Q: What does WC give for PdCo6 (space group C2/m) (-3% equibiaxial strain in (100), other strain components zero)?
A: The net spin moment is 1.43 Bohr magnetons per atom.

Experiment gives FeF2 (amorphous) a saturation moment per atom of 1.3 μB (film, approximate; saturated at high field, below 21 K, magnetization).
Q: What does LAK give for FeF2 (space group P42/mnm)?
A: The net spin moment is 1.33 Bohr magnetons per atom.

Q: What does PBE+U give for LaCrO3 (space group Pnma) (spins alternating (001) planes)?
A: The net spin moment is 0.00 Bohr magnetons per atom.

Q: What does PBE give for PtVS4 (space group P2/m) (1 GPa)?
A: The net spin moment is 0.18 Bohr magnetons per atom.

Experiment gives Ni3Fe (Cu3Au type, Pm-3m) a saturation moment per atom of 1.2 μB (0 K, ordered state).
Q: What does LAK give for Ni3Fe (space group Cmmm)?
A: The net spin moment is 1.29 Bohr magnetons per atom.

When unstrained Fe0.25Co0.25Ni0.25Pt0.25 (alloy, Fm-3m) is measured, the saturation moment per atom is 1.456 μB (50 K, isothermal magnetization curve).
Task: estimate the PBE result for NiPtCoFe (space group Pmmm) (under uniaxial strain of +0.8% in the [001] direction).
Answer: net spin moment 1.38 Bohr magnetons per atom

Q: What does PBEsol give for FeSr2SO6 (space group Fm-3m)?
A: The net spin moment is 0.41 Bohr magnetons per atom.

Task: estimate the PBE result for K2MgCrF6 (space group I4/mmm) (at 5 GPa).
Answer: net spin moment 0.40 Bohr magnetons per atom

Q: What does PBE+U give for VSrBO4 (space group Ccc2)?
A: The net spin moment is 0.29 Bohr magnetons per atom.

Q: What does r²SCAN give for Ni4Co2FeMn (space group Pmm2) (under uniaxial strain of +2% in the [100] direction)?
A: The net spin moment is 1.62 Bohr magnetons per atom.

Task: estimate the r²SCAN result for Co3LuP2 (space group P6/mmm).
Answer: net spin moment 0.05 Bohr magnetons per atom

Q: What does PBE+U give for Fe3CrO6 (space group R3)?
A: The net spin moment is 0.80 Bohr magnetons per atom.

Task: estimate the vdW-DF-C09 result for Mn3CdTe4 (space group P-3m1) (magnetic ordering: ferromagnetic).
Answer: net spin moment 1.61 Bohr magnetons per atom

Q: What does PBE give for TaMoCo6 (space group P4/mmm) (+1.5% biaxial strain in the (001) plane) (remark: doubtful)?
A: The net spin moment is 0.22 Bohr magnetons per atom.

Q: What does PBEsol give for NiPdPtFe (space group Cmmm) (+1.5% (001) biaxial strain)?
A: The net spin moment is 1.07 Bohr magnetons per atom.

Q: What does r²SCAN0 give for MnCdTe2 (space group Cm)?
A: The net spin moment is 0.00 Bohr magnetons per atom.

Q: What does PBE give for VO2(B) (space group C2/m) (+6.75% shear strain between [010] and [100])?
A: The net spin moment is 0.33 Bohr magnetons per atom.

Task: estimate the r²SCAN result for VTa2MoO8 (space group Cm) (-1% (001) biaxial strain).
Answer: net spin moment 0.25 Bohr magnetons per atom

When Fe (Im-3m) is measured, the saturation moment per atom is 2.22 μB (from saturation magnetisation).
Task: estimate the PBEsol result for α-iron.
Answer: net spin moment 2.20 Bohr magnetons per atom

Task: estimate the r²SCAN result for Fe2Th (space group Fd-3m) (6 GPa).
Answer: net spin moment 1.19 Bohr magnetons per atom

Q: What does LDA give for RhCoAl2 (space group P4/mmm)?
A: The net spin moment is 0.00 Bohr magnetons per atom.

Task: estimate the PBE+U result for FeCd2AsO6 (space group Cmc2_1).
Answer: net spin moment 0.00 Bohr magnetons per atom

Task: estimate the AM05 result for VSe2 (vanadium diselenide) (space group Imma).
Answer: net spin moment 0.33 Bohr magnetons per atom

In the lab, unstrained TiYO3 (Pnma) shows a saturation moment per atom of 0.166 μB (single crystal).
Task: estimate the r²SCAN result for TiYO3 (space group P6_3/mmc) (keeping the YScO3 lattice).
Answer: net spin moment 0.04 Bohr magnetons per atom